DFT results

compound	symmetry	system	functional	remark	computed E_gap [eV]	measured
K2CdSnS4	I-42m	at 6 GPa	LDA	-	2.24	K2CdSnS4 (monoclinic) at ambient pressure: band gap = 2.2 eV
Ba2F2ClBr	P4mm	-	HSE06	-	6.45	-
Ga3Al2P5	R3m	-	r2SCAN	-	1.88	-
Mg6ZnSi	Pm-3	-	r2SCAN	-	0.00	-
magnesium hexafluorostannate	Fm-3m	pressurized to 4 GPa	GLLB-SC	-	9.95	-
Ru2AgCu3	Amm2	at 3 GPa	HSE06	-	0.00	-
In3Ga2As5	I-4m2	lattice parameters set to In3Ga2P5 values	HSE06	-	1.25	-
CsAgBr2	R-3m	on the lattice of RbAgBr2	r2SCAN	-	2.87	-
CsRb2Au3Sb2	R-3m	on the lattice of CsRb2Au3As2	PBEsol+D3	-	0.91	-
RuGe2Al6	P-62m	-	r2SCAN	-	0.00	-
FrLiMgTeSe	C2221	-	DSH	-	4.03	-
orthorhombic tin selenide	Pnma	+2.25% [010]/[100] shear strain	r²SCANh	doubtful: the cell may not be fully relaxed	1.26	unstrained SnSe (Pnma): band gap = 0.85 eV (300 K, infrared absorption edge)
KAuC2	P4/mmm	-	GW (G₀W₀@r²SCAN)	-	3.37	-
BaCaGa	P-1	-	r2SCAN	-	0.00	-
CaH4S2Br2	C2/m	-	B3LYP	doubtful: the step to a band edge, which was taken from another method's bands, may not hold here	5.55	-
pyrochlore Sc2Si2O7	Fd-3m	-	HSE06	-	5.65	-